Within r²SCAN+rVV10, the (010) surface of Ga3AlN3P [Cm] (6.7 Å film) is found to have an ionization potential of 5.57 eV. A film with its surfaces parallel to the (110) planes of MnZnS2 (parent-cubic {100} orientation, with a thickness of about 7 Å) was studied in r²SCAN, where its density of states within about 0.2 eV of the Fermi level equals 0.117 states/eV per atom, its spin polarisation near the Fermi level equals 11.93 % and its largest spin moment on one atom equals 4.225 μB. Within PBE+D3(BJ), the Sb_{Se} defect in hafnium diselenide (HfSe2) [P-3m1, #164] (-3% (0001) epitaxial strain, dopant fraction 1/18) is found to have a lattice constant a of 3.604 Å, a lattice constant c of 6.129 Å, a mean distance from the doped site to its 3 nearest neighbours of 2.895 Å and a change in volume per atom of -0.229 %. Ti4Nb3Al9 [P4/mmm, #123] was studied in PBEsol, where its lattice constant a equals 5.597 Å and its lattice constant c equals 8.146 Å. Experimentally, Ti4Nb3Al9 (P4/mmm) has a = 5.607, c = 8.27 Å (X-ray diffraction). ordered Ta0.25Nb0.75 [Fm-3m, #225] was studied in PBE, where its volume equals 18.1 Å³ per atom. Ta2NbC3 [C2/m, #12] was studied in PBEsol, where its shortest distance between two atoms equals 2.204 Å. Within HSE06@PBE, the (101) surface of ZrO2 [P42/nmc] (11.8 Å film) is found to have an electron affinity of 2.27 eV. When ZrO2 (phase not stated) is measured, the electron affinity is 2.5 eV. WTiSe4 [Pmma] was studied in PBE+rVV10L, where its calculated band gap equals 0.00 eV. Within PBEsol, the Ga_{Al} defect in ruthenium aluminide (RuAl) [P4/mmm, #123] (-2.4% (001) epitaxial strain, dopant fraction 1/16) is found to have a substitution energy of 0.61 eV. the PbSiGe2(11-20) surface [R3m, #160] (6.3 Å thick film) was studied in PBEsol, where its calculated band gap equals 0.00 eV. Within PBE+D3(BJ), In6Se5S [Cm] is found to have a volume of 28.5 Å³ per atom. the Sr3As4(010) surface [Fdd2, #43] (13.3 Å thick film) was studied in HSE06@PBE, where its electron affinity equals 2.51 eV. HfZr2SnSe8 [C2/m] was studied in LDA, where its density of states within about 0.4 eV of the Fermi level equals 0.195 states/eV per atom. The v_{Bi}⁰ defect in hexagonal sodium bismuthide [P63/mmc, #194] (cell size N_atoms = 24) was studied in r²SCAN, where its mean outward shift of the defect site's first shell of neighbours equals 0.169 Å and its largest shift of a host atom equals 0.186 Å. Sb substituting for Sn (site 1 of 2) in Sn3GeO8 [Cmmm] (1 in 6) was studied in PBEsol (remark: doubtful), where its substitution energy equals 1.32 eV. Within PBE, the Si2CGe(100) surface [Pmn21, #31] (6.5 Å thick film) is found to have an electron affinity of 4.53 eV.